With r2SCAN meta-GGA, we obtain for Si3ON3H [Cc, #9] an E_f of -1.40 eV atom⁻¹. Calculations on Ba3TaVO8 [P-3] with r2SCAN meta-GGA yield an E_f of -3.21 eV atom⁻¹. Calculations on TlYTe2 (thallium yttrium telluride) [R-3m, #166] with r2SCAN+rVV10 yield an E_f of -1.25 eV atom⁻¹. Calculations on InF [P4/nmm] (no spin) with r2SCAN+U yield an E_f of -1.87 eV atom⁻¹. With PBE+U, we obtain for LiCoF4 [Pnc2] an E_f of -2.52 eV atom⁻¹. Calculations on silver(I) iodide [P3_121, #152] with r2SCAN+rVV10 yield an E_f of -0.24 eV atom⁻¹. When AgI (P63mc) is measured, the formation enthalpy is -62 kJ/mol (at 298 K, from a thermochemical table). With HSEsol, we obtain for KLiS (potassium lithium sulfide) [P4/nmm, #129] an E_f of -1.36 eV atom⁻¹. With HSE06 hybrid DFT, we obtain for calcite-type ScBO3 [R-3c] an E_f of -3.18 eV atom⁻¹. With r2SCAN meta-GGA, we obtain for AgPd2SnSe4 [R-3m] an E_f of -0.25 eV atom⁻¹. Calculations on CaBe2N2 (calcium beryllium nitride) [P4/mbm, #127] with r2SCAN meta-GGA yield an E_f of -1.23 eV atom⁻¹. With r2SCAN meta-GGA, we obtain for YMnPO [R-3m] an E_f of -2.16 eV atom⁻¹. Calculations on magnesium silicofluoride [Fm-3m, #225] with r2SCAN0 yield an E_f of -3.72 eV atom⁻¹. With DFT (PBE), we obtain for BaBi2F8 (barium bismuth fluoride) [I222, #23] an E_f of -2.80 eV atom⁻¹. Calculations on CdS2O6 [R-3, #148] with r2SCAN meta-GGA yield an E_f of -1.35 eV atom⁻¹. With r2SCAN+U, we obtain for MnAuF5 (manganese gold fluoride) [P4/mmm, #123] an E_f of -1.96 eV atom⁻¹. Calculations on CeW4O13 [I4/mmm] with r2SCAN meta-GGA yield an E_f of -2.42 eV atom⁻¹. With DFT (PBEsol), we obtain for the Zr-Nb-Co compound ZrNbCo4 [F-43m, #216] an E_f of -0.26 eV atom⁻¹. With r2SCAN meta-GGA, we obtain for LiCaFeF6 [P42/m] an E_f of -3.27 eV atom⁻¹. Calculations on Sc4ZrAlSi4 (scandium zirconium aluminum silicide) [Amm2, #38] with DFT (PBE) yield an E_f of -0.76 eV atom⁻¹. Calculations on TaI3Br [C2, #5] with r2SCAN+rVV10 yield an E_f of -0.66 eV atom⁻¹. With r2SCAN meta-GGA, we obtain for the Ba-Sn compound BaSn2 [P6_3mc, #186] an E_f of -0.57 eV atom⁻¹. Calculations on Li2Mn2O5 [P-1] with r2SCAN+U yield an E_f of -2.04 eV atom⁻¹. With r2SCAN meta-GGA, we obtain for RbKBi2O4 (rubidium potassium bismuth oxide) [C2, #5] an E_f of -1.47 eV atom⁻¹. Calculations on Pb2NiIrO6 (lead nickel iridium oxide) [C2/m, #12] with r2SCAN meta-GGA yield an E_f of -1.04 eV atom⁻¹.